First-principles data

DFT-PBEsol gives CaHfN2 (P4/nmm) a photon energy at which the absorption coefficient reaches 10 μm⁻¹ of 2.851 eV, a power reflection coefficient at 589 nm of 23.84 %, a RI at 589 nm of 2.902, an optical constant k at λ = 589 nm of 0.125, a RI at 193 nm of 2.085 and an optical constant k at λ = 193 nm of 1.387.
PBEsol+DMFT predicts that CaCuO2 (Cmmm, no. 65) (at 16 GPa) has a largest persistent d-electron local moment in the paramagnet of 0.753 μB and a maximum instantaneous local moment of a d shell of 0.905 μB.
MACE-MPA-0+D3(BJ) (machine-learned potential) gives C4H6N4O4 (R-3, no. 148) (remark: doubtful: it relaxed to a cell whose proportions differ from the given one's by over 8%) a lowest Γ-point phonon frequency excluding acoustic modes (imaginary reported as negative) of 44.05 cm-1.
PET-OMat-S (machine-learned potential) gives Ta12NiRh3 (Fm-3, no. 202) a G_H of 83.15 GPa, an E_VRH of 219.4 GPa, a C11 of 390.0 GPa, a C12 of 108.5 GPa, a C44 of 57.62 GPa and a ν_H of 0.319.
DFT-r2SCAN predicts that SrCu3InO4 (Ama2, no. 40) has an E_f of -1.20 eV per atom.
PET-MAD-S 1.6+D3(BJ) (machine-learned potential) gives MgCdHg2Te4 (R3m, no. 160) an E_f of -0.50 eV per atom.
r2SCAN+rVV10 predicts that PbGe6Se3Te4 (R3m) has an E_f of -0.14 eV per atom.
DFT (LDA) predicts that TiSe2 (R-3m, no. 166) has an E_f of -1.14 eV per atom.
DFT-r2SCAN gives CdZr3S (Cmcm, no. 63) a density of 6.616 g cm⁻³, an average nearest-neighbor distance ⟨d_NN⟩ of 2.598 angstrom, a unit-cell parameter a of 3.615 angstrom, a lattice constant b of 11.95 angstrom, a unit cell dimension c of 9.722 angstrom and a ⟨d⟩ from the S site to its 6 NNs of 2.500 angstrom.
PET-OMat-S+D3(BJ) (machine-learned potential) gives RbAlS2 (C2/c, no. 15) a mean atomic volume of 27.5 Å^3/atom.
HSE06+D3(BJ) predicts that TaMo3Se6Te2 (Cm, no. 8) has a calculated bandgap energy of 0.00 eV.
BEEF-vdW gives Ca2MnN3 (P-1, no. 2) (remark: doubtful: it includes the strain energy of another functional's geometry) an E_f of -0.83 eV per atom.
HSE12s gives V2Ti2O7 (Fd-3m) a calculated bandgap energy of 3.30 eV.
optB86b-vdW predicts that Nb2Co3Al (P4/mmm, no. 123) (ε_biax = +3% in the (110) plane) has a calculated bandgap energy of 0.00 eV.
PBEsol+SOC predicts that CoGaGe (P4/nmm) has a DOS within ~0.2 eV of E_F of 0.423 states/eV per atom, a maximum atom-resolved spin moment of 0.499 μB and a maximum absolute local orbital moment of 0.027 μB.
mBEEF predicts that PdCu (Pnma, no. 62) has a calculated bandgap energy of 0.00 eV. Experiment gives PdCu (Pm-3m) a band gap of 0 eV (metallic, no gap).
DFT-PBEsol predicts that WNi3 (P63/mmc, no. 194) has a DOS within ~0.2 eV of E_F of 0.967 states/eV per atom.
DFT-HSE06 gives tetragonal scheelite BiVO4 (uniaxial strain ε = -1% along [001]) a calculated E_g (direct) of 3.478 eV, a directionally averaged hole effective mass (harmonic mean) of 1.075 m₀, a total energy per atom referenced to zero strain of 0.521 meV per atom and a σ (uniaxial, tension positive) of -1.300 GPa.
DFT-HSE06 gives Cu2CdSiS4 (Pmn21) (at 5 GPa) a photon energy at which the absorption coefficient reaches 10 μm⁻¹ of 4.110 eV, a power reflection coefficient at 589 nm of 18.45 %, a RI at 589 nm of 2.506, an optical constant k at λ = 589 nm of 0.000, a RI at 193 nm of 2.655 and an optical constant k at λ = 193 nm of 1.441.
DFT-HSE06 gives UAsSb (P4/nmm, no. 129) (remark: doubtful: it includes the strain energy of another functional's geometry) an E_f of -0.93 eV per atom.
DFT-HSE06 predicts that LuS2 (C2/m) has a unit-cell parameter a of 8.720 angstrom, a lattice constant b of 4.185 angstrom, a unit cell dimension c of 7.195 angstrom, a density of 6.075 g cm⁻³, an average nearest-neighbor distance ⟨d_NN⟩ of 2.475 angstrom and a conventional unit cell angle β of 95.36 degrees.
DFT-PBEsol predicts that CdGa4As4Se (Cm) (remark: doubtful: it relaxed to a cell whose proportions differ from the given one's by over 8%) has an E_f of -0.34 eV per atom.
DFT-PBEsol predicts that K2MgCoH6 (P-3m1, no. 164) has an E_f of -0.26 eV per atom.
DFT (LDA) gives Hf2S (P63/mmc, no. 194) a DOS within ~0.2 eV of E_F of 0.452 states/eV per atom.